DFT results

ZrW$_2$O$_8$ (space group P$\bar{3}$m1) was studied in r²SCAN+D3(BJ), where its volume equals 16.0 Å^3/atom. In the lab, ZrW2O8 (P213) shows a volume of 17.44 Å³/atom (diffraction).
Within r²SCAN+D3(BJ), BaSr$_2$SiO$_5$ (space group Fmmm) is found to have a volume of 15.0 Å^3/atom.
Ba$_4$AsSe$_2$Br (space group P2/m) was studied in PET-MAD-S 1.6+D3(BJ) (machine-learned potential), where its volume equals 36.6 Å^3/atom.
Within HSE06+D3(BJ), C2F6S (space group P21/m) (at 2 GPa) is found to have a volume of 12.4 Å^3/atom.